DFT results

1. ordered TiSe$_{0.5}$S$_{0.5}$ (space group Pmm2), (010) in-plane biaxial strain of +3.6%, no out-of-plane cell relaxation: LDA (remark: doubtful) near-Fermi-level density of states (DOS, window half-width ≈ 0.2 eV) 0.222 states/eV per atom
2. ordered ZnS$_{0.5}$Se$_{0.5}$ (space group P3m1), ε$_{biax}$ = -3.6% in the (0001) plane: MACE-MPA-0 (machine-learned potential) V/N 20.9 Å³ per atom
3. C5 Ge9 Si2 (space group Pm): PET-MAD-S 1.6 (machine-learned potential) V/N 16.4 Å³ per atom
4. Ba1 Cu1 F1 Te1 (space group P4/nmm): LDA V/N 21.3 Å³ per atom
5. Pb2Sn4Se3Te3 (space group P2/m), -1.2% biaxial strain in the (001) plane: PBEsol lattice parameter along the a axis 7.442 angstrom, b-axis length 4.314 angstrom, unit-cell edge length c 10.85 angstrom, density 7.192 g cm⁻³, nearest-neighbor distance averaged over all atoms 3.027 angstrom, shortest Te–neighbor distance in the first coordination shell 3.082 angstrom
6. Cu4PdNiSn2 (space group Pmm2): MACE-MPA-0 (machine-learned potential) V/N 14.4 Å³ per atom
7. Hf2W2C3 (space group R-3m), +1.5% uniaxial strain along [0001]: WC computed electronic band gap 0.00 eV
8. Cd1 Ga4 O8 Zn1 (space group F-43m): WC V/N 11.1 Å³ per atom
9. Ruddlesden–Popper Li$_2$La$_2$Ti$_3$O$_{10}$, ε$_{biax}$ = +1.5% in the (110) plane: PET-OMat-S+D3(BJ) (machine-learned potential) total energy per atom referenced to zero strain 3.454 meV per atom, mean in-plane stress (negative in compression) 3.183 GPa
10. Fe5Mo3 (space group Im-3m): PBE lattice parameter along the a axis 5.936 angstrom, density 9.002 g cm⁻³, nearest-neighbor distance averaged over all atoms 2.571 angstrom, shortest Mo–neighbor distance in the first coordination shell 2.571 angstrom, longest Mo–neighbour distance in the first coordination sphere 2.571 angstrom
11. Ca2 O6 Ti1 V1 (space group P4/mmm), under 1.5 GPa: HSE06 (remark: doubtful) highest spin moment of any atom 0.778 μ_B
12. marcasite-type RuAs2 (space group Pnnm), -1.5% uniaxial strain along [010]: PBEsol V/N 16.4 Å³ per atom; vs experiment: unstrained RuAs2 (Pnnm): volume = 16.61 Å³/atom (diffraction)
13. Mg8 S4 Se3 Te1 (space group P3m1): PBE lattice parameter along the a axis 4.173 angstrom, unit-cell edge length c 27.30 angstrom, density 2.772 g cm⁻³, nearest-neighbor distance averaged over all atoms 2.519 angstrom, shortest S–neighbor distance in the first coordination shell 2.454 angstrom, longest S–neighbour distance in the first coordination sphere 2.519 angstrom
14. ordered Ge$_{0.375}$Si$_{0.625}$ (space group Cmm2), under 6 GPa: HSE06 computed minimum vertical band gap 0.870 eV
15. beta-NaFeO2-type magnesium silicon nitride: PBEsol lattice parameter along the a axis 5.277 angstrom, b-axis length 6.470 angstrom, unit-cell edge length c 4.994 angstrom, density 3.132 g cm⁻³, nearest-neighbor distance averaged over all atoms 1.827 angstrom; vs experiment: a = 5.272, b = 6.473, c = 4.986 Å (300 K, time-of-flight neutron powder diffraction, on the paper's own axes), density = 3.12 g/cm³ (X-ray density, X-ray powder diffraction)
16. CdZnSe2 (space group Cm): PBEsol density 5.536 g cm⁻³, nearest-neighbor distance averaged over all atoms 2.491 angstrom, lattice parameter along the a axis 7.142 angstrom, b-axis length 4.127 angstrom, unit-cell edge length c 6.834 angstrom, lattice parameter β (conventional cell) 90.00 degrees
17. Cd1 Hg4 Mg3 O8 (space group Pm): WC computed minimum vertical band gap 0.216 eV
18. Mo1 Se4 Ti1 (space group P-6m2): LDA (remark: doubtful) near-Fermi-level density of states (DOS, window half-width ≈ 0.2 eV) 0.234 states/eV per atom
19. aluminium chloride (space group R-3c): AM05 V/N 20.5 Å³ per atom; vs experiment: AlCl3 (C2/m): volume = 22.09 Å³/atom (diffraction)
20. CdZnSSe (space group P3m1): HSE06@PBE computed electronic band gap 1.43 eV; vs experiment: Cd0.5Zn0.5S0.5Se0.5 (wurtzite, P63mc): band gap = 2.45 eV (film, 300 K, optical transmission)
21. O4 Pb1 Ti1 (space group Cmmm): PBEsol hole effective mass (harmonic mean over directions) 1.746 m0
22. Ba1 O6 Sr1 Zr2 (space group Pmm2): r2SCAN computed electronic band gap 3.80 eV
23. Al1 B1 N1 P1 (space group P-6m2), constrained to the GaBNP lattice: rVV10 hole effective mass (harmonic mean over directions) 0.253 m0
24. F2 Mo1 O4 Sn1 (space group Pmmm), under 4 GPa: PET-MAD-S 1.6 (machine-learned potential) V/N 14.8 Å³ per atom